Calculated properties

A two-dimensional (2D) nanosheet of In4Te2SeS (uniaxial strain of -0.75% parallel to the shortest primitive vector) was studied in DFT (PBE), where its computed energy gap equals 0.98 eV.
Al2Ni7Ge2 (P-6m2, #187) ((0001) in-plane biaxial strain of -0.75%) was studied in DFT (PBEsol), where its computed energy gap equals 0.00 eV.
Within DFT (PBEsol), Nb2HfN3 (P-3m1, #164) (P = 7.5 GPa) is found to have a computed energy gap of 0.00 eV.
In the lab, unstrained SiC (4H, P63mc) shows a band gap of 3.26 eV (indirect). 4H-SiC (P63mc) (-1% biaxial strain in the (11-20) plane) was studied in DFT (r2SCAN), where its computed energy gap equals 2.52 eV.
cubic TiPbO3 was studied in DFT (PBEsol), where its computed energy gap equals 1.56 eV.
AlCu2Ag (P3m1, #156) was studied in DFT (PBE), where its computed energy gap equals 0.00 eV.
Experiment gives unstrained Ag (Fm-3m) a band gap of 0 eV (a metal, no gap). hexagonal close-packed Ag ((0001) in-plane biaxial strain of -3%) was studied in SCC-DFTB (tight binding), where its computed energy gap equals 0.00 eV.
In the lab, GeSe (Pnma) at ambient pressure shows a band gap of 1.0 eV (single crystal, optical absorption). GeSe (P63mc) (at 2 GPa) was studied in DFT (LDA), where its computed energy gap equals 0.44 eV.
Fe2Pd (P-3m1, #164) was studied in DFT (PBE), where its computed energy gap equals 0.00 eV.
ordered Sc0.5Ga0.5N (C2, #5) (fixed ScInN2 cell) was studied in DFT (PBEsol), where its computed energy gap equals 1.10 eV.
Hf2BaSrO6 (P4/mmm, #123) was studied in HSE06@PBE, where its computed energy gap equals 5.45 eV.
Within DFT (LDA), ordered Ga0.625Al0.375S (P3m1, #156) (fixed Ga5Al3Se8 cell) is found to have a computed energy gap of 1.03 eV.
FeNaO2 (C2/m, #12) was studied in DFT (PBE) (remark: doubtful: the gap is so narrow that the bands may be crossed or inverted), where its computed energy gap equals 0.06 eV.
GaIn5Sb6 (Pm, #6) (-1.2% uniaxial deformation along [010]) was studied in PBE+D3, where its computed energy gap equals 0.00 eV.
Y3AlO6 (Cm) (-2.4% biaxial strain in the (001) plane) was studied in DFT (PBEsol), where its computed energy gap equals 3.95 eV.
Measurements on unstrained GaAgS2 (chalcopyrite, I-42d) find a band gap of 2.69 eV (300 K, direct). tetragonal GaAgS2 ((001) in-plane biaxial strain of +2%) was studied in PBE0@PBE, where its computed energy gap equals 2.65 eV.